Simulation summary

At the DFT (LDA) level, L10 CoPt shows a magnetic moment of 1.05 μB per atom. As measured, it has a net moment of 1.2 μB/atom.
At the DFT-r2SCAN level, intermetallic Ta4V2FeRu (space group P4/mmm) (1/1 superlattice) shows a magnetic moment of 0.04 μB per atom.
At the vdW-DF2 level, HfTiCu3 (space group P4mm) (1 + 1 superlattice) (remark: doubtful: it includes the strain energy of another functional's geometry) shows a formation enthalpy of -0.07 eV/atom.
According to PET-OMat-S (machine-learned potential), the cesium lanthanum cadmium sulfide CsLaCdS3 (space group Cmcm) has a formation enthalpy of -1.49 eV/atom.